DFT results

At the the study of doping limits (r2SCAN+rVV10, against HSE06's band edges) level, rhombohedral MgHgTeSe [R3m, no. 160] shows an n-type pinning energy below the CBM of 0.077 eV and a p-type doping limit relative to the valence band maximum of -0.46 eV.
At the r²SCAN level, the (0001) surface of hexagonal titanium antimonide (Ti5Sb3) [P6_3/mcm, no. 193] shows a work function of 3.32 eV.
At the r²SCAN level, rhombohedral iridium oxide (IrO3) [R-3c, no. 167] shows a density of 9.38 g cm⁻³, an energy relative to competing phases of 111 meV/atom and a N(EF) of 0.44 per eV per atom.
At the r2SCAN+rVV10 level, orthorhombic CuSbS [Pnma, no. 62] shows an elongation of the equilibrium morphology of 1.08, a particle flatness (Wulff model) of 1.099, a dominant facet family's share of the equilibrium crystal shape (ECS) area of 18 %, an area-averaged γ of the equilibrium crystal shape (ECS) of 0.51 J/m², an energy of formation of a 5 nm nanocrystal of -0.102 eV/atom and a sphericity (Wulff construction) of 0.96.
At the r²SCAN level, D019 MoRh3 shows a density of 12.00 g cm⁻³, an energy relative to competing phases of -45 meV/atom, a cohesive energy Ec of 5.75 eV/atom and a N(EF) of 0.84 per eV per atom.
According to r²SCAN, orthorhombic manganese iron phosphide (MnFeP2) [Pmc2_1, no. 26] has a bulk modulus B0 of 148 GPa.
At the r²SCAN level, Sr2CaMoO6 [P21/c] shows a net magnetic moment μ of 0.00 Bohr magnetons per atom.
At the r2SCAN+rVV10 level, the (110) surface of tetragonal rhodium molybdenum oxide (Rh2MoO6) [P4_2/mnm, no. 136] shows a surface energy per unit area of 1.41 J/m².
Measurements on Mo3Ge (Pm-3n) find a density of 9.97 g/cm³ (β-W type, X-ray density). At the r²SCAN level, A15 Mo3Ge shows a density of 9.96 g cm⁻³, an energy relative to competing phases of -86 meV/atom, a cohesive energy Ec of 5.34 eV/atom and a N(EF) of 0.46 per eV per atom.
In experiments on MgB2 (P6/mmm), the formation enthalpy is -51.5 kJ/mol, or -0.178 eV/atom (calorimetry). According to r²SCAN, AlB2-type MgB2 [P6/mmm, no. 191] has a formation enthalpy of -0.18 eV/atom.
At the r²SCAN level, monoclinic Sr3B2S6 [C2/c, no. 15] shows a net magnetic moment μ of 0.00 Bohr magnetons per atom.
According to HSE, triclinic sodium lanthanum erbium bromide (Na24LaEr7Br48) [P-1, no. 2] (remark: 4f levels left out) has a calculated band gap with SOC of 5.35 eV.